First-principles data

Formula & Space group & Case & Theory & Volume [Å³/atom] & expt. \\
\hline
Ce₄CuPt₃In₂ & Amm2 & - & DFT-PBEsol & 22 & - \\
C4H4FN3O & P21/c & - & r2SCAN+D3(BJ) & 9 & volume 9.46 Å³/atom (150 K, diffraction) \\
hexagonal Mn$_3$N & P6$_3$22, hexagonal & -0.8% biaxial strain in the (10-10) plane & SevenNet-l3i5 (machine-learned potential) & 10 & - \\
tetragonal HfCdF$_6$ & P4/mmm, tetragonal & P4/mmm order with 67% unlike pairs & PET-OMAD-S (machine-learned potential) & 19 & - \\
trigonal HfLi$_2$F$_6$ & P312, trigonal & - & DFT-PBEsol & 12 & HfLi2F6 (P-31m): volume 11.06 Å³/atom (293 K, diffraction) \\
triclinic C$_9$H$_7$P$_3$ & P$\bar{1}$, triclinic & - & rVV10 & 13 & - \\
tetragonal CoHfC$_2$ & P4/nmm, tetragonal & - & DFT-PBEsol & 10 & - \\
tetragonal Au$_4$NbMg$_3$ & P4/mmm, tetragonal & - & DFT-PBEsol & 17 & - \\
VNi6Si & P4/mmm & +0.8% uniaxial strain along [100] & DFT-r2SCAN & 11 & - \\
monoclinic Ni$_8$Co$_4$Fe & C2/m, monoclinic & at 2 GPa & DFT-r2SCAN & 11 & - \\
MoNi3 & Pmmn & - & DFT-PBEsol & 11 & volume 11.90 Å³/atom (diffraction) \\
rhombohedral Au$_7$Nb$_6$ & R$\bar{3}$m, rhombohedral & - & HSE03 & 18 & - \\
orthorhombic Al$_5$Ru$_6$W & Cmmm, orthorhombic & - & DFT-r2SCAN & 14 & - \\
LaSO & Cmce & -1.2% biaxial strain in the (010) plane & DFT-PBEsol & 19 & unstrained LaSO (Cmce): volume 19.43 Å³/atom (diffraction) \\
monoclinic IrLa$_4$O$_7$ & C2/m, monoclinic & at 4 GPa & vdW-DF-cx & 15 & - \\
rhombohedral Be$_2$Hg$_2$MgTe$_5$ & R3m, rhombohedral & at 2 GPa & DFT-PBEsol & 28 & - \\
monoclinic Pd$_8$SbP$_2$ & C2/m, monoclinic & - & DFT (LDA) & 15 & - \\
rhombohedral CrTi$_2$N & R3m, rhombohedral & - & optPBE-vdW & 13 & - \\
Ag3PSe4 & P-43m & - & MACE-MPA-0 (machine-learned potential) & 26 & - \\
trigonal In$_3$N$_2$Sb & P31m, trigonal & +1% uniaxial strain along [0001] & DFT-PBEsol & 21 & - \\
Ruddlesden-Popper TiSr$_2$O$_4$ & I4/mmm, tetragonal & +1.5% uniaxial strain along [110] & DFT-PBEsol & 14 & unstrained TiSr2O4 (I4/mmm): volume 13.58 Å³/atom (diffraction) \\
SrCdGeSe4 & Ama2 & - & DFT-PBEsol & 27 & - \\
trigonal In$_5$Au$_3$Ag$_3$Sn & P3m1, trigonal & - & DFT-r2SCAN & 23 & - \\
trigonal Ta$_2$Mg$_4$O$_9$ & P$\bar{3}$c1, trigonal & P-3c1 order with 17% unlike pairs & MACE-MPA-0 (machine-learned potential) & 12 & Ta2Mg4O9 (P-3c1): volume 10.82 Å³/atom (diffraction) \\
triclinic C$_8$H$_{12}$Cl$_4$N$_4$O$_2$V$_2$ & P$\bar{1}$, triclinic & at 2 GPa & r2SCAN+D3(BJ) & 11 & C8H12Cl4N4O2V2 (P-1) at ambient pressure: volume 13.76 Å³/atom (120 K, diffraction) \\
monoclinic Pt$_7$Mn$_3$ & C2/m, monoclinic & - & PET-OMat-S (machine-learned potential) & 15 & - \\
ThSi2-type USi$_2$ & - & - & PET-OMat-S (machine-learned potential) & 18 & volume 18.14 Å³/atom (diffraction) \\
NbWMo2Co12 & P-6m2 & - & PET-OMat-S (machine-learned potential) & 12 & - \\
hexagonal Ag$_3$Ni$_2$Y$_3$ & P$\bar{6}$2m, hexagonal & +1% biaxial strain in the (0001) plane & PET-OMAD-S (machine-learned potential) & 20 & - \\
Li12As2BiP & Imm2 & -1.2% uniaxial strain along [010] & DFT-r2SCAN & 17 & - \\
Cs3H2F & Cmcm & - & DFT-r2SCAN & 30 & - \\
pyrite-type SiN$_2$ & - & -1.2% uniaxial strain along [001] & DFT-HSE06 & 7 & - \\